derived from perturbation theory for the dielectric response (r2SCAN) gives PbSb2Te4 [#166] a maximum principal refractive index n_max of 5.92 and an average Sb BEC of 7.02 e.

r2SCAN+rVV10 gives HgSiSe3 [#122] a heat of formation of -0.38 eV/atom.

In experiments on Mg2Ir5SiB2 (P4/mbm), the volume is 12.56 Å³/atom (diffraction). r2SCAN meta-GGA gives Mg2Ir5SiB2 [#127] a volume per atom of 12.6 Å³ per atom.

r2SCAN+rVV10 gives Nb2CI2 [#166] a heat of formation of -0.35 eV/atom.

r2SCAN+rVV10 predicts that Sn4Sb4Te3 [R-3m] (no spin) has a volume per atom of 30.0 Å³ per atom.

Measurements on MgP4 (P21/c) find a density of 2.56 g/cm³ (CdP4 type, powder, directly measured density). r2SCAN+rVV10 predicts that MgP4 [P21/c] has a crystallographic density Dx of 2.52 g cm⁻³, an energy relative to the most stable decomposition products of -111 meV/atom and an energy of cohesion of 3.60 eV/atom.

r2SCAN+rVV10, at 300 K with vibrations predicts that LiTlTe [#129] has an equilibrium volume at 300 K (r2SCAN + phonons) of 28.84 Å³ per atom.

r2SCAN meta-GGA gives AlB2P3O12 [#1] a highest longitudinal piezoelectric stress constant of 0.32 C/m², a hydrostatic piezoelectric strain constant of 1.4 pC/N, a largest squared coupling factor of the longitudinal thickness mode of 2.5 %, a max. thickness-shear k² of 2.9 %, a largest thin-film transverse piezoelectric coefficient e31,f of 0.27 C/m² and a largest ratio of the squared effective piezoelectric coefficient e31,f to the absolute permittivity of 1.9 GPa.

r2SCAN meta-GGA gives MgCdSnSe4 [Pnma] (remark: without LO-TO splitting) a highest Γ-point phonon frequency of 279 cm⁻¹.

r2SCAN meta-GGA predicts that YCdPb [#139] has a crystallographic density Dx of 8.58 g cm⁻³, an energy of cohesion of 3.17 eV/atom and a density of states at the Fermi level of 0.292 per eV per atom.

In experiments on BaN2 (C2/c), the volume is 18.37 Å³/atom (295 K, diffraction). r2SCAN meta-GGA gives BaN2 [P3121] a volume per atom of 18.6 Å³ per atom.

derived from VASP (r2SCAN) and from harmonic phonons (PBEsol) gives BaHoNi2O5 [#123] a volumetric heat capacity at 298 K (PBEsol, harmonic approximation) of 2.84 MJ/(m³·K).

r2SCAN meta-GGA gives BeHfF6 [#15] (remark: without LO-TO splitting) a highest Γ-point phonon frequency of 846 cm⁻¹.

r2SCAN+rVV10 predicts that Sr2HgO2I2 [#12] has a mean free path above which phonons carry half of the heat at 300 K (Boltzmann transport, r²SCAN) of 9.5 nm, a mean κ_lat at 300 K with no phonon–isotope scattering (r2SCAN phonon BTE) of 1.86 W/(m·K), a four-phonon contribution to the total scattering rate of heat-carrying phonons at 300 K (BTE, r2SCAN) of 11 % and a r2SCAN Boltzmann-transport lattice thermal conductivity κl along the best-conducting direction at 300 K of 2.35 W/(m·K).

HSE06 hybrid DFT predicts that BaCN2 [I4/mcm] has a calculated band gap of 3.81 eV.

DFT (PBE) predicts that Ti2NiRuBe4 [#123] has a crystallographic density Dx of 5.50 g cm⁻³, an energy relative to the most stable decomposition products of 94 meV/atom, an energy of cohesion of 4.94 eV/atom and a density of states at the Fermi level of 0.40 per eV per atom.

r2SCAN+U gives NiVO3 [#2] a heat of formation of -1.97 eV/atom.

r2SCAN meta-GGA predicts that NaCaScF6 [#149] has a crystallographic density Dx of 2.90 g cm⁻³ and an energy of cohesion of 5.34 eV/atom.

r2SCAN meta-GGA predicts that half-Heusler MgNiSb [#216] has a ρ(300 K) of 8.6 μΩ cm.

HSE06 hybrid DFT gives HfNF [#129] a volume per atom of 12.1 Å³ per atom.

r2SCAN+rVV10 gives RhZr3Te3 [#176] a volume per atom of 29.1 Å³ per atom.

r2SCAN+rVV10 gives Ca6CBi2O [#225] a volume per atom of 23.6 Å³ per atom.

vdW-DF-cx predicts that BaHgOTe [#36] has a heat of formation of -1.29 eV/atom.

r2SCAN meta-GGA predicts that CaTa4O11 [P6322] (temperature: 300) has a r2SCAN Boltzmann-transport lattice thermal conductivity κl along the best-conducting direction at 300 K of 3.27 W/(m·K), a mean κ_lat at 300 K with no phonon–isotope scattering (r2SCAN phonon BTE) of 2.49 W/(m·K), a four-phonon contribution to the total scattering rate of heat-carrying phonons at 300 K (BTE, r2SCAN) of 14 % and a mean free path above which phonons carry half of the heat at 300 K (Boltzmann transport, r²SCAN) of 20.2 nm.

HSE06 hybrid DFT gives La2O2Te [#139] a calculated minimum direct band gap of 3.08 eV.

r2SCAN meta-GGA gives Li7BaZn4 [#164] a magnetic moment of 0.03 μB/atom.

r2SCAN meta-GGA predicts that pyrite-type MgSe2 [#205] (temperature: 300, carriers: holes, doping: 19) has an AMSET hole mobility along the second-best axis at 300 K of 30 cm²/Vs, a polar optical phonon (POP) fraction of intrinsic hole scattering at 300 K of 95 %, an intrinsic hole–polar-phonon scattering rate at 300 K of 64.1 per ps, a hole mobility at p = 10¹⁹ cm⁻³ and 300 K (AMSET) of 26 cm²/Vs, a p-type conductivity at p = 10¹⁹ cm⁻³ and 300 K (AMSET) of 41 S/cm and a p-type zT_max at 300 K for an assumed κ_lat of 0.87.

r2SCAN+rVV10 predicts that KGeSb [#186] has an electron density-of-states effective mass of 0.49 mₑ, a minimum directional electron effective mass of 0.19 mₑ, an effective electron mass mn* in the direction of largest mass of 0.46 mₑ, a splitting between the lowest and next conduction bands at the conduction band minimum of 0.57 eV, a hole density-of-states effective mass of 1.01 mₑ and a minimum eigenvalue of the hole effective-mass tensor of 0.14 mₑ.

r2SCAN meta-GGA predicts that KNbMoO6 [#160] has a calculated band gap of 2.29 eV.

r2SCAN+rVV10 predicts that HfZrSeS5 [#6] has a splitting between the top two valence bands at the VBM of 0.22 eV, a smallest splitting between the lowest and next conduction bands near the conduction band minimum of 0.60 eV, a minimum VB1–VB2 splitting over states near the VBM of 0.03 eV and an average in-plane me* of 0.16 mₑ.

PET-MAD, anharmonic (SCPH), on a structure that the potential relaxed and DFT didn't gives ThAl2 [P6/mmm] (temperature: 300) a lowest static phonon frequency in the supercell at 300 K (SCPH, machine-learned potential) of 9 cm⁻¹, a SCPH static frequency of the lowest cell-doubling phonon at 300 K with an MLIP of 9 cm⁻¹, a SCPH anharmonicity parameter σ at T = 300 K with quantum nuclear motion, using a machine-learning interatomic potential of 0.19 and a vibrational free energy F_vib at T = 300 K (SCPH, ML potential) of -15.2 meV/atom.

PBEsol, harmonic predicts that Ra2SrBr6 [#71] has a softest optical mode frequency at q = 0 in GGA-PBEsol (negative if unstable) of 40 cm⁻¹, a highest zone-centre vibrational frequency in PBEsol neglecting LO–TO splitting of 118 cm⁻¹, a lowest phonon frequency at cell-doubling q-points (PBEsol, negative if imaginary) of 24 cm⁻¹, a largest imaginary phonon frequency from PBEsol (shown as negative, 0 if none) of 0 cm⁻¹, a PBEsol highest phonon frequency ω_max of 146 cm⁻¹ and a PBEsol mean phonon frequency ⟨ω⟩ of 82 cm⁻¹.